Computed values

Ba2ZrPbO6 (Fm-3m), -3% biaxial strain in the (001) plane; DFT (PBEsol); energy difference ΔE with respect to the unstrained lattice 29.07 meV per atom; average in-plane stress (tensile positive) -10.83 GPa
In3GaP4 (Amm2), C2 order; AM05 (remark: doubtful: it includes the strain energy of another functional's geometry); formation energy -0.24 eV/atom
HfTaTi2Si4 (Pmmm); LAK; density of electronic states g(E) within roughly 0.2 eV on either side of the Fermi level 0.510 states/eV per atom
La2NiIn5Ga5 (I-4m2, No. 119), under biaxial strain of +1.6% in the (001) plane; SevenNet-0 (machine-learned potential); volume 24.1 Å^3/atom
In4PAs2Sb (R3m, No. 160); PET-MAD-S 1.6 (machine-learned potential); C44 22.14 GPa; Voigt-Reuss-Hill Poisson ratio ν_VRH 0.303; empirical-model Hv 3.711 GPa; aggregate compressional wave velocity V_P 4.006 km/s; transverse elastic wave velocity in the polycrystal 2.131 km/s; Debye characteristic temperature from elastic data 230.2 K
4H-ZnS (P63mc), -0.8% biaxial strain in the (0001) plane; MACE-MPA-0+D3(BJ) (machine-learned potential); volume 19.3 Å^3/atom [experiment: unstrained ZnS (4-layer polytype, P63mc): volume = 19.81 Å³/atom (diffraction)]
Ru2GeSi (Pmn21, No. 31), under biaxial strain of +0.5% in the (001) plane; MACE-MPA-0 (machine-learned potential); energy difference ΔE with respect to the unstrained lattice 0.680 meV per atom; average in-plane stress (tensile positive) 1.523 GPa
ZrTiS3Se (P3m1, No. 156), under uniaxial strain of +2% in the [11-20] direction; r2SCAN+D3(BJ); energy difference ΔE with respect to the unstrained lattice 3.153 meV per atom; uniaxial stress (tension positive) 2.451 GPa
HfTiGe2Si2 (F222, No. 22), +1.6% equibiaxial strain in (010), other strain components zero; DFT (PBEsol); density of electronic states g(E) within roughly 0.2 eV on either side of the Fermi level 0.356 states/eV per atom; energy difference ΔE with respect to the unstrained lattice 9.635 meV per atom; average in-plane stress (tensile positive) 5.758 GPa
Hf2Zr3VN6 (C2, No. 5); DFT (r2SCAN); volume 11.4 Å^3/atom
Sn3Si5 (P3m1, No. 156); GFN1-xTB (tight binding); volume 25.7 Å^3/atom
CeB6 (Pm-3m, No. 221); DFT (PBE); Voigt-Reuss-Hill Poisson ratio ν_VRH 0.218; aggregate compressional wave velocity V_P 8.213 km/s; transverse elastic wave velocity in the polycrystal 4.930 km/s; Debye characteristic temperature from elastic data 754.3 K [experiment: Debye temperature = 390 K]